SevenNet-l3i5 (machine-learned potential) gives corundum-type Ti$_2$O$_3$ (R-3c, rhombohedral) a volume per atom of 10.6 Å³ per atom. Experiment gives it a volume of 10.53 Å³/atom (diffraction).

DFT (PBEsol) gives a (001) film of LiAg$_2$ (thickness ≈ 14 Å, indexed as {0001} in the underlying hexagonal cell, Cd substituted for the outermost Ag) a mean NN distance of 2.747 angstrom, a thickness t measured between outermost atomic centres of 11.79 angstrom and a nearest-neighbour separation between a substitutional atom and the host film of 2.804 angstrom.

DFT (PBE) gives the (010) orthorhombic ZrTi$_2$N$_3$ surface (Immm, orthorhombic) (t$_{film}$ = 8.8 Å) a surface energy σ of 1.27 J m⁻².

DFT (PBEsol) gives indium replacing cadmium (next to 1 F and 3 O) in rhombohedral LiCd$_5$O$_3$F$_5$ (R3m, rhombohedral) (1 out of 10) a unit-cell edge length a of 6.667 angstrom, a cell parameter along the c axis of 16.18 angstrom, an average bond length at the dopant site (4 nearest neighbors) of 2.085 angstrom and a relative change in volume per atom of -0.714 %.

hybrid DFT (HSE06) gives orthorhombic ScHO$_2$ (Cmc2$_1$, orthorhombic) a theoretical minimum direct energy gap of 6.293 eV.

PBEsol0 gives a neutral N interstitial in marcasite-type RuAs2 (Pnnm) (24-atom cell) a theoretical energy gap between occupied and unoccupied states of 0.000 eV, a total magnetization of the cell of 0.999 μ_B and a largest single-site spin moment (m$_{max}$) of 0.284 μ_B.

hybrid DFT (HSE06) predicts that a sheet of rhombohedral PbSb$_2$Te$_4$ (R-3m, rhombohedral) (2L) has a theoretical energy band gap of 0.64 eV.

DFT (PBE) gives the (110) zinc-blende GaP surface (F-43m, cubic) (t$_{film}$ = 7.7 Å) an ionization potential (IP) of 5.35 eV. As measured, it has an ionisation energy of 6.01 eV ((110) face).

DFT (PBE) predicts that the (100) orthorhombic IrSbTe surface (Pca2$_1$, orthorhombic) (t$_{film}$ = 9.6 Å) has an ionization potential (IP) of 4.69 eV.

HSE06@PBE predicts that the (010) monoclinic In$_3$AlGaP$_5$ surface (Cm, monoclinic) (t$_{film}$ = 4.0 Å) has a CBM depth below vacuum of 3.43 eV.

PET-OMat-S+D3(BJ) (machine-learned potential) predicts that the neutral sulfur self-interstitial in monoclinic W$_2$MoS$_5$Te (Cm, monoclinic) (27-atom simulation cell, with respect to the elemental phases) has an energy of formation of 2.52 eV.

rSCAN predicts that F substituting for C in C (Fd-3m) (1 in 32) (remark: doubtful: it includes the strain energy of another functional's geometry) has a substitutional energy of 7.13 eV.

DFT (PBEsol) predicts that monoclinic Cd$_2$In$_3$GaS$_8$ (C2, monoclinic) has a formation energy of -0.60 eV atom⁻¹.

DFT (PBEsol) gives the (100) tetragonal LaSi$_2$TaO$_8$ surface (I-4m2, tetragonal) (t$_{film}$ = 6.9 Å) a mean NN distance of 1.733 angstrom, a film thickness t from the outermost nuclear positions of 6.030 angstrom and a shortest interatomic distance of 1.584 angstrom.

RPBE+D3 gives InGaAl2O6 (R3) a formation energy of -2.22 eV atom⁻¹.

HSE03 gives a neutral titanium vacancy (site 2 of 2) in monoclinic HfZrTi$_2$O$_8$ (P2, monoclinic) (24 atoms per supercell) (remark: doubtful) a theoretical maximum gap around the Fermi energy of 2.313 eV, a theoretical energy gap between occupied and unoccupied states of 0.712 eV, a total magnetization of the cell of 0.000 μ_B and a largest single-site spin moment (m$_{max}$) of 0.629 μ_B.